Simulation summary

Al$_{18}$CrMn$_{8}$Ni$_{9}$ in C2/m, No. 12
functional: DFT (r2SCAN)
maximum on-site magnetic moment: 3.00 μB
magnetisation μ$_{0M}$: 0.63 T
abs(P(E$_{F}$)): 2 %
energy of the lowest non-ferromagnetic order relative to the ferromagnetic state: 13 meV per magnetic atom

Pb$_{23}$Sn$_{8}$Te$_{32}$V in Cm, No. 8
functional: r2SCAN+rVV10
remark: the magnetic order is undecided
maximum on-site magnetic moment: 2.73 μB
magnetisation μ$_{0M}$: 0.02 T
energy of the lowest non-ferromagnetic order relative to the ferromagnetic state: -1 meV per magnetic atom

plutonium triiodide (PuI$_{3}$) in Cmcm, No. 63
functional: r2SCAN+rVV10
remark: the magnetic order is undecided
maximum on-site magnetic moment: 4.93 μB
magnetisation μ$_{0M}$: 0.39 T

B$_{16}$MnO$_{48}$Sr$_{7}$Zr$_{8}$ in R$\bar{3}$, No. 148
functional: r2SCAN0
remark: the magnetic order is undecided
maximum on-site magnetic moment: 4.52 μB
magnetisation μ$_{0M}$: 0.06 T

Gd$_{5}$Pd$_{2}$Sb in I4/mcm, No. 140
functional: DFT (r2SCAN)
maximum on-site magnetic moment: 7.37 μB
magnetisation μ$_{0M}$: 2.17 T
abs(P(E$_{F}$)): 43 %
energy of the lowest non-ferromagnetic order relative to the ferromagnetic state: 14 meV per magnetic atom

copper pyroarsenate (Cu$_{2}$As$_{2}$O$_{7}$) in C2/c, No. 15
functional: DFT (r2SCAN)
maximum on-site magnetic moment: 0.70 μB
magnetisation μ$_{0M}$: 0.00 T
energy of the lowest non-ferromagnetic order relative to the ferromagnetic state: -27 meV per magnetic atom

V9Te8 in P1
functional: DFT (r2SCAN)
maximum on-site magnetic moment: 2.10 μB
magnetisation μ$_{0M}$: 0.00 T

Ba16Zr3Ti12ReO48 in R3m
functional: DFT (r2SCAN)
maximum on-site magnetic moment: 1.30 μB
magnetisation μ$_{0M}$: 0.00 T
energy of the lowest non-ferromagnetic order relative to the ferromagnetic state: -2 meV per magnetic atom

Ba$_{16}$Hf$_{7}$O$_{32}$W in P4/mmm, No. 123
functional: PBE0
remark: the magnetic order is undecided
maximum on-site magnetic moment: 0.85 μB
magnetisation μ$_{0M}$: 0.03 T

In$_{15}$NiS$_{16}$Te$_{8}$ in Cm, No. 8
functional: HSEsol
remark: the magnetic order is undecided
maximum on-site magnetic moment: 1.54 μB
magnetisation μ$_{0M}$: 0.00 T
energy of the lowest non-ferromagnetic order relative to the ferromagnetic state: -1 meV per magnetic atom

yttrium chromate(V) (YCrO$_{4}$) in I4$_{1}$/amd, No. 141
functional: r2SCAN+U
maximum on-site magnetic moment: 0.80 μB
magnetisation μ$_{0M}$: 0.15 T
energy of the lowest non-ferromagnetic order relative to the ferromagnetic state: 5 meV per magnetic atom

CdGdRbSe$_{3}$ in Cmcm, No. 63
functional: r2SCAN+rVV10
maximum on-site magnetic moment: 6.98 μB
magnetisation μ$_{0M}$: 0.00 T
energy of the lowest non-ferromagnetic order relative to the ferromagnetic state: -1 meV per magnetic atom

CeCu3Mn4O12 (cerium copper manganese oxide) in Im-3, #204
functional: DFT (r2SCAN)
remark: the magnetic order is undecided
maximum on-site magnetic moment: 2.83 μB
magnetisation μ$_{0M}$: 0.61 T
abs(P(E$_{F}$)): 3 %
energy of the lowest non-ferromagnetic order relative to the ferromagnetic state: -85 meV per magnetic atom

TiV$_{7}$ in R$\bar{3}$m, No. 166
functional: DFT (r2SCAN)
maximum on-site magnetic moment: 1.06 μB
magnetisation μ$_{0M}$: 0.00 T
abs(P(E$_{F}$)): 0.00 %

sodium cobalt pyrophosphate (Na$_{2}$CoP$_{2}$O$_{7}$) in P$\bar{4}$2$_{1}$m, No. 113
functional: r2SCAN+U
maximum on-site magnetic moment: 2.53 μB
magnetisation μ$_{0M}$: 0.00 T
energy of the lowest non-ferromagnetic order relative to the ferromagnetic state: -4 meV per magnetic atom

Fe6PbGe in P4/mmm
functional: DFT (r2SCAN)
maximum on-site magnetic moment: 2.83 μB
magnetisation μ$_{0M}$: 1.73 T
abs(P(E$_{F}$)): 33 %
energy of the lowest non-ferromagnetic order relative to the ferromagnetic state: 115 meV per magnetic atom

NiS$_{16}$Se$_{16}$Y$_{15}$ in P1, No. 1
functional: DFT (r2SCAN)
remark: the magnetic order is undecided
maximum on-site magnetic moment: 0.96 μB
magnetisation μ$_{0M}$: 0.01 T
energy of the lowest non-ferromagnetic order relative to the ferromagnetic state: 0.0 meV per magnetic atom

Al$_{6}$Co$_{5}$ in P$\bar{3}$m1, No. 164
functional: DFT (r2SCAN)
maximum on-site magnetic moment: 0.71 μB
magnetisation μ$_{0M}$: 0.00 T
abs(P(E$_{F}$)): 0.00 %
energy of the lowest non-ferromagnetic order relative to the ferromagnetic state: -6 meV per magnetic atom

Pt$_{7}$S$_{8}$Sn$_{8}$W in P1, No. 1
functional: DFT (r2SCAN)
maximum on-site magnetic moment: 0.78 μB
magnetisation μ$_{0M}$: 0.00 T
energy of the lowest non-ferromagnetic order relative to the ferromagnetic state: -43.2 meV per magnetic atom

CoIn$_{6}$Y$_{2}$ in Cmmm, No. 65
functional: DFT (r2SCAN)
maximum on-site magnetic moment: 1.80 μB
magnetisation μ$_{0M}$: 0.00 T
abs(P(E$_{F}$)): 0.00 %
energy of the lowest non-ferromagnetic order relative to the ferromagnetic state: -32 meV per magnetic atom

Ir$_{7}$N$_{16}$W in P1, No. 1
functional: DFT (r2SCAN)
remark: the magnetic order is undecided
maximum on-site magnetic moment: 0.43 μB
magnetisation μ$_{0M}$: 0.05 T
energy of the lowest non-ferromagnetic order relative to the ferromagnetic state: 0.0 meV per magnetic atom

CaF$_{6}$W in R$\bar{3}$m, No. 166
functional: hybrid DFT (HSE06)
remark: the magnetic order is undecided
maximum on-site magnetic moment: 0.94 μB
magnetisation μ$_{0M}$: 0.15 T
energy of the lowest non-ferromagnetic order relative to the ferromagnetic state: 0.0 meV per magnetic atom

Cr$_{8}$F$_{48}$Hf$_{7}$Sn in I4/mmm, No. 139
functional: r2SCAN+U
remark: the magnetic order is undecided
maximum on-site magnetic moment: 3.17 μB
magnetisation μ$_{0M}$: 0.17 T
energy of the lowest non-ferromagnetic order relative to the ferromagnetic state: -1 meV per magnetic atom

indium manganite (MnInO$_{3}$) in P6$_{3}$cm, No. 185
functional: DFT (r2SCAN)
maximum on-site magnetic moment: 3.17 μB
magnetisation μ$_{0M}$: 0.27 T
energy of the lowest non-ferromagnetic order relative to the ferromagnetic state: -72 meV per magnetic atom
measured: ordered moment 3.25 μB (for Mn, at 1.5 K, by neutron diffraction, on a powder)